Task: estimate the HSE06 hybrid DFT result for CsNpCuS3 (Cmcm) (under uniaxial strain of +2% in the [010] direction).
Answer: maximum site-projected spin moment 2.897 Bohr magnetons

Task: estimate the DFT-LDA result for TaW3Se6Te2 (P-6m2) (remark: doubtful: the average over energy may be far from the value at the Fermi level itself, and can even change the other way).
Answer: density of states N(E) averaged over approximately E_F ± 0.4 eV 0.265 states/eV per atom

Task: estimate the HSE06 hybrid DFT result for Li2HgGeS2Se2 (Fmm2) (with the lattice vectors of Li2HgSiS2Se2).
Answer: bulk modulus K 44 GPa

Q: What does DFT (PBEsol) give for Cs2U2O7 (C2/m) (+0.75% (001) biaxial strain)?
A: The mean atomic volume is 19.7 Å³/atom.

Q: What does DFT-LDA give for TiZrO4 (C2/m)?
A: The calculated smallest valence-to-conduction band gap at the same k-point is 3.321 eV.
In the lab, TiZrO4 (alloy, Pbcn) shows a band gap of 3.65 eV (diffuse reflectance at room temperature).

Q: What does r2SCAN meta-GGA give for V2Pt3Zn (P4/mmm) (+1.6% (110) biaxial strain)?
A: The calculated E_gap is 0.00 eV.

Q: What does vdW-DF-C09 give for RbTiSe2 (C2/c) (remark: doubtful: it includes the strain energy of another functional's geometry)?
A: The heat of formation is -1.25 eV/atom.

Task: estimate the DD-RSH-CAM result for monoclinic InNbO4 (-2% (001) biaxial strain).
Answer: calculated E_gap 5.95 eV